First-principles data

Formula; Space group; Functional; Remark; V/N [Å^3/atom]; measured
Mo2V3Co; R-3m, #166; WC; -; 13.3; -
HfTiSnS6; Cm; rev-vdW-DF2; -; 21.6; -
ZrOsAs; P-62m, #189; DFT (r2SCAN); -; 16.5; -
Cs2Tl3I5; C2/m, #12; DFT (r2SCAN); -; 50.4; -
Mg4S3Te; P-4m2, #115; hybrid DFT (HSE06); -; 25.0; -
Mg4Sn3GeN8; P1; DFT (PBEsol); -; 13.4; -
HfNi2Cu; I4/mmm, #139; DFT (PBEsol); -; 12.9; -
BaRuO4; I4_1/a, #88; DFT (PBEsol); not the ground state; 16.4; -
AuSn3Sb; P2_1/c, #14; DFT (r2SCAN); -; 28.0; -
trititanium aluminide; I4/mmm, #139; PET-MAD-S 1.6 (machine-learned potential); -; 16.6; Ti3Al (P63/mmc): volume 16.72 Å³/atom (300 K, diffraction)
Sc4Pt2AuAg; R-3m, #166; MACE-MPA-0 (machine-learned potential); -; 18.8; -
La4PtPd3; Pmm2, #25; r²SCAN+rVV10; -; 25.1; -
PbSn3Se4; Cmmm; DFT (PBEsol); -; 26.8; -
Hf3TiBi2P2; P3m1, #156; PET-OMAD-S (machine-learned potential); -; 20.1; -
Al2InAs3; Cmc2_1, #36; HISS; -; 24.2; -
Bi2Sb4SeTe8; Cm, #8; HSE06+D3; -; 32.5; -
TiV3; Cmcm, #63; DFT (r2SCAN); -; 14.2; -
Ba2SrCa; P4mm, #99; DFT (PBEsol); -; 51.8; -
Al3GaAs3Sb; Cm, #8; DFT (PBEsol); -; 24.3; -
InAlSe2; I4/mcm, #140; DFT (PBEsol); -; 24.8; -
Ta4GaTe4S4; F-43m, #216; r²SCAN+SOC; -; 24.9; -
Mo3Cr; P4/mmm, #123; DFT (r2SCAN); -; 14.6; -
K3RbCl8F4; I4/mmm; DFT (r2SCAN); -; 24.9; -
L12 NbRh3; -; MS1; -; 14.3; volume 14.34 Å³/atom (diffraction)
CaYPt4In2; P-6m2, #187; DFT (r2SCAN); -; 20.3; -
Nb8Ni3Pt; C2/m; DFT (r2SCAN); -; 15.8; -
HfTi4W; Cmmm, #65; DFT (r2SCAN); -; 17.9; -
ScMg2Cu2; P-1; MACE-MPA-0 (machine-learned potential); -; 18.7; -
ScTi4Rh5; P4/mmm; DFT (r2SCAN); -; 15.1; -
KNaPdAs2; Cmcm, #63; DFT (PBEsol); -; 24.0; -
HfSnS4; C2/c, #15; rVV10; -; 23.5; -
Sc2RuIn; P4/mmm, #123; DFT (r2SCAN); -; 19.4; volume 19.23 Å³/atom (293 K, diffraction)